Simulation summary

HSE06@PBE predicts that ordered Ga0.5Al0.5N [P3m1] (-0.8% (0001) biaxial strain) has a computed lowest direct band-gap energy E_dir of 4.045 eV.
PET-OMat-S (machine-learned potential) gives Ni3Ag3Sn2 [Pmm2] an average volume per atom of 16.1 Å^3/atom.
r²SCAN gives ZnCdIn4Se8 [C2] (+1% [001] uniaxial strain) an average volume per atom of 28.5 Å^3/atom.
r²SCAN predicts that D022 NbPd3 [I4/mmm] (+2.4% biaxial strain in the (100) plane) has an average volume per atom of 15.6 Å^3/atom. As measured, unstrained NbPd3 (I4/mmm) has a volume of 15.01 Å³/atom (diffraction).
PET-OMat-S (machine-learned potential) predicts that Ni2Cu3 [C2/m] (+1.2% biaxial strain in the (001) plane) has a strain energy E_s of 2.288 meV per atom and a mean in-plane stress (negative in compression) of 2.639 GPa.
r²SCAN gives KScTi2O6 [Amm2] an E_form of -3.20 eV atom⁻¹.
PBE predicts that ordered Ba0.75Sr0.25O [Pm-3m] (+4.5% [001] uniaxial strain) has a theoretical density of 5.546 g/cc, an average nearest-neighbor distance ⟨d_NN⟩ of 2.713 angstrom, a shortest O–neighbor distance in the first coordination shell of 2.713 angstrom, a largest O–ligand distance in the first coordination shell of 2.866 angstrom and a mean transverse strain ε_trans of -1.081 %.
PBE predicts that α-Ti3C2Al has an average volume per atom of 12.8 Å^3/atom.
PET-OMat-S (machine-learned potential) gives MnZnPI [P3m1] (remark: not the ground state) an average volume per atom of 22.6 Å^3/atom.
r2SCAN+rVV10 predicts that Ti2CN [R-3m] (at p = 7.5 GPa) has an average volume per atom of 9.5 Å^3/atom.
r²SCAN predicts that VSn2S6 [P-3m1] (at p = 2 GPa) has a net magnetic moment μ of 0.11 μB/atom.
r2SCAN+SOC gives Nb5TiN6 [P-3m1] an average DOS within approximately ±0.4 eV of the Fermi level of 0.451 states/eV per atom.
PBE0 predicts that h-boron nitride (at p = 1.5 GPa) has a computed E_g of 5.35 eV. In the lab, BN (hexagonal, P63/mmc) at ambient pressure shows a band gap of 5.9 eV.
PET-OMAD-S (machine-learned potential) gives PdSi [Pm-3m] a bulk elastic modulus of 165 GPa.
PBE predicts that Mo2NiB [I-4] has an average volume per atom of 11.9 Å^3/atom.
PBE+D3 gives Mg2ZnO3 [P-3m1] an average volume per atom of 9.7 Å^3/atom.